| formula | space group | case | functional | remark | result | measured |
|---|---|---|---|---|---|---|
| HfWTiC3 | P3m1 | - | PBEsol | - | calculated density 11.52 g/cc; average nearest-neighbor distance 2.188 angstrom; lattice parameter a 3.120 angstrom; c lattice constant 7.628 angstrom; average of the 6 shortest interatomic distances from the Ti site 2.179 angstrom | - |
| C2 Sc1 | P6/mmm | - | SCAN | - | density of states N(E) averaged over approximately EF ± 0.2 eV 0.327 states/eV per atom; mean carrier speed at the Fermi energy 6.751 10⁵ m/s | - |
| ordered In0.5Ga0.5N | R-3m | -3% (0001) biaxial strain | r2SCAN | - | calculated Eg 1.25 eV | In0.5Ga0.5N (alloy, wurtzite, P63mc): band gap = 1.75 eV (film, 295 K, optical absorption) |
| Ag1 Cu1 In3 | P3m1 | - | PBEsol | without LO-TO splitting | highest optical phonon frequency at Γ 152 cm⁻¹ | - |
| C1 Mo1 Ti1 | R3m | - | PBE | - | density of states N(E) averaged over approximately EF ± 0.2 eV 0.723 states/eV per atom; mean carrier speed at the Fermi energy 2.627 10⁵ m/s | - |
| Al2 Ga2 Sr1 | P-3m1 | - | PET-MAD-S 1.6 (machine-learned potential) | - | lowest zone-centre optic mode frequency (negative when imaginary) 89.06 cm⁻¹ | - |
| L12 Au3Ag | Pm-3m | - | PBEsol | - | room-temperature resistivity 3.0 micro-ohm cm | - |
| Al2 Ir1 Rh1 | P4/mmm | - | MACE-MPA-0 (machine-learned potential) | without LO-TO splitting | highest optical phonon frequency at Γ 314 cm⁻¹ | - |
| 3R-LaCuO2 | - | - | PET-OMat-S (machine-learned potential) | - | average lattice thermal conductivity at 300 K 12.44 W/(m·K); κL (⊥ c, 300 K) 11.38 W/(m·K); κL along the c axis at 300 K 14.55 W/(m·K); average lattice thermal conductivity of the isotopically pure crystal at 300 K 12.48 W/(m·K) | - |
| rock salt NaI | - | - | PBEsol | without LO-TO splitting | highest optical phonon frequency at Γ 118 cm⁻¹ | NaI (Fm-3m): highest zone-centre phonon = 115 cm⁻¹ (film, far-infrared transmission) |
| chernovite (YAsO4) | - | - | r²SCAN+rVV10 | doubtful: it includes the strain energy of another functional's geometry | formation energy from the elements -2.71 eV/atom | - |
| RbO3Cl | R3m | - | PBEsol | - | hole effective mass (harmonic mean over directions) 3.114 m₀ | - |